Computed values

Ga2Se2Te in R3m, #160 was studied in LAK, where its electronic density of states near the Fermi level (within about 0.2 eV) equals 0.253 states/eV per atom. Within GGA-PBE, CsCl-type TiAu is found to have an electronic density of states near the Fermi level (within about 0.2 eV) of 1.174 states/eV per atom, a spin polarization around the Fermi energy of 28.84 % and a maximum site-projected spin moment of 1.110 μB. In experiments on TiAu (Pmma), the ordered moment is 0.15 μB (for Ti, at 2 K, by neutron diffraction, on a polycrystal). Pd2GeSi in Pmc21, #26 was studied in GGA-PBE (remark: doubtful), where its electronic density of states near the Fermi level (within about 0.2 eV) equals 0.245 states/eV per atom. Within GGA-PBE, Mn6ZnGaC2 in P4/mmm is found to have an electronic density of states near the Fermi level (within about 0.2 eV) of 0.807 states/eV per atom, a spin polarization around the Fermi energy of -42.65 % and a maximum site-projected spin moment of 2.196 μB. Within revPBE, Au2AlSn in P-6m2, #187 (-2.25% [0001] uniaxial strain) is found to have an electronic density of states near the Fermi level (within about 0.2 eV) of 0.299 states/eV per atom, a mean carrier speed at the Fermi energy of 10.54 10⁵ m/s, an energy relative to the unstrained structure of 2.757 meV per atom and a uniaxial stress (+ tensile, − compressive) of -2.193 GPa. Within rSCAN, fluorite-type NiSi2 is found to have an electronic density of states near the Fermi level (within about 0.2 eV) of 0.273 states/eV per atom and a mean carrier speed at the Fermi energy of 6.787 10⁵ m/s. CoNi3Si4 in Pm, #6 (+1% [010] uniaxial strain) was studied in GGA-PBEsol, where its electronic density of states near the Fermi level (within about 0.2 eV) equals 0.283 states/eV per atom. PbGa in R-3m, #166 was studied in SCAN, where its electronic density of states near the Fermi level (within about 0.2 eV) equals 0.432 states/eV per atom and its mean carrier speed at the Fermi energy equals 13.01 10⁵ m/s. Within r²SCAN, CoCuAl5 in Cm, #8 (ε = +2.4% along [010], all other strain components zero) is found to have an electronic density of states near the Fermi level (within about 0.2 eV) of 0.337 states/eV per atom, an energy relative to the unstrained structure of 6.096 meV per atom and a uniaxial stress (+ tensile, − compressive) of 5.643 GPa. L12 Pd3Fe was studied in r²SCAN, where its electronic density of states near the Fermi level (within about 0.2 eV) equals 0.596 states/eV per atom, its spin polarization around the Fermi energy equals -52.47 %, its Voigt–Reuss–Hill shear modulus equals 74.55 GPa, its modulus of elasticity (Hill average) equals 197.7 GPa, its elastic constant C11 equals 252.9 GPa and its elastic constant C12 equals 157.4 GPa. Experimentally, it has a C11 of 206 GPa (L12 ordered (Cu3Au type), 80 K). Within GFN1-xTB (tight binding), SiC in P-6m2, #187 is found to have an electronic density of states near the Fermi level (within about 0.2 eV) of 0.403 states/eV per atom, a mean carrier speed at the Fermi energy of 5.711 10⁵ m/s and an energy difference ΔE with respect to the P63mc phase of 1358 meV per atom. Within GGA-PBEsol, TiNbSi4 in F222, #22 (ε_biax = -0.75% in the (001) plane) is found to have an electronic density of states near the Fermi level (within about 0.2 eV) of 0.259 states/eV per atom, an energy relative to the unstrained structure of 2.042 meV per atom and a mean in-plane normal stress in the tension-positive convention of -2.900 GPa. Within GGA-PBEsol, Sc3RhC4 in Immm, #71 is found to have an electronic density of states near the Fermi level (within about 0.2 eV) of 0.348 states/eV per atom. Sc2MnFeSi2 in P-4m2, #115 was studied in revTPSS, where its electronic density of states near the Fermi level (within about 0.2 eV) equals 0.801 states/eV per atom, its spin polarization around the Fermi energy equals -32.65 % and its maximum site-projected spin moment equals 2.127 μB. Within GGA-PBEsol, CoB in Pnma, #62 (+2.4% [010] uniaxial strain) (remark: doubtful) is found to have an electronic density of states near the Fermi level (within about 0.2 eV) of 0.180 states/eV per atom. HfVO4 in P4/mmm was studied in GGA-PBE, where its electronic density of states near the Fermi level (within about 0.2 eV) equals 0.288 states/eV per atom, its spin polarization around the Fermi energy equals 100 % and its maximum site-projected spin moment equals 1.241 μB.